[DFT (r2SCAN)] V4GaGe (space group #123), -2% biaxial strain in the (001) plane: lowest optical phonon frequency at Γ (imaginary shown as negative) = 138.9 cm-1
[DFT (r2SCAN)] GaAlAsSb (space group #26), +0.5% biaxial strain in the (100) plane: energy difference ΔE with respect to the unstrained lattice = 0.555 meV per atom, mean in-plane stress σ_∥ (positive = tensile) = 0.686 GPa
[DFT (PBEsol)] K2HfWO6 (space group Fm-3m) (remark: doubtful): hole effective mass m_h* harmonically averaged over directions = 1.562 m_0
[hybrid DFT (HSE06)] MnP-type nickel monogermanide, -1% biaxial strain in the (001) plane: average volume per atom = 13.0 Å³/atom; vs measured: unstrained NiGe (Pnma): volume 13.40 Å³/atom (diffraction)
[PET-MAD-S 1.6 (machine-learned potential)] Sr3PbSe4 (space group #47): average volume per atom = 30.5 Å³/atom
[DFT (PBEsol)] Ti3Zr (space group Pmm2): enthalpy of formation = 0.05 eV per atom
[SevenNet-0 (machine-learned potential)] LaYPd2O5 (space group Pm): bulk modulus B_0 = 121 GPa
[RPA@r²SCAN] TeAsF (space group #156): enthalpy of formation = -0.77 eV per atom
[HSE12] Mg5S2Te3 (space group #119), +5.4% shear strain between [110] and [001]: calculated min. direct gap = 3.331 eV
[DFT (PBEsol)] B8 baria, -3% biaxial strain in the (11-20) plane: average volume per atom = 19.3 Å³/atom
[optB88-vdW] La4Se3SAt4 (space group Cm): calculated min. direct gap = 2.316 eV
[hybrid DFT (HSE06)] BaCaGe2O6 (space group Fm-3m): calculated band-gap energy = 1.81 eV
[DFT (LDA)] In5N2AsSb2 (space group #8) (remark: doubtful: it includes the strain energy of another functional's geometry): enthalpy of formation = 0.02 eV per atom
[rVV10+SOC] FeB (space group Cmcm): density of states N(E) averaged over approximately E_F ± 0.2 eV = 0.755 states/eV per atom, largest on-site spin moment = 1.494 μ_B, maximum on-site orbital magnetic moment (absolute value) = 0.026 μ_B; vs measured: FeB (Pnma): ordered moment 1.1 μB (for Fe, 4 K, magnetisation)
[DFT (r2SCAN)] Ta7Cr (space group #65): average volume per atom = 17.3 Å³/atom
[hybrid DFT (HSE06)] Ca3SnGe2Te6 (space group #1) (remark: doubtful: it includes the strain energy of another functional's geometry): energy relative to the composition-weighted average of CaGeTe2 and CaSnTe2 in their Pm forms = 2.312 meV per atom
[SCAN+rVV10] CsKO2 (space group #15): effective mass of electrons = 0.94 m_0
[DFT (r2SCAN)] Ca2VAsO7 (space group #8), +1% uniaxial strain along [100] (remark: without LO-TO splitting): highest phonon wavenumber at q = 0 (without LO–TO splitting) = 931 cm-1
[DFT (PBEsol)] Pb3Si4Ge7 (space group #160) (remark: without LO-TO splitting): highest phonon wavenumber at q = 0 (without LO–TO splitting) = 369 cm-1
[DFT (r2SCAN)] In3GaAs4 (space group #25): lowest optical phonon frequency at Γ (imaginary shown as negative) = 51.43 cm-1
[optB88-vdW] HgZn7S7Se (space group #156) (remark: doubtful: it includes the strain energy of another functional's geometry): enthalpy of formation = -0.86 eV per atom
[MEAM (force field)] L12 FePd3 (space group Pm-3m) (remark: without LO-TO splitting): highest phonon wavenumber at q = 0 (without LO–TO splitting) = 195 cm-1
[hybrid DFT (HSE06)] MgAu2Al (space group P4/mmm): enthalpy of formation = -0.47 eV per atom
[SCAN] Mo2IrNi (space group #123): density of states N(E) averaged over approximately E_F ± 0.2 eV = 0.595 states/eV per atom, mean Fermi velocity ⟨v_F⟩ = 4.696 10⁵ m/s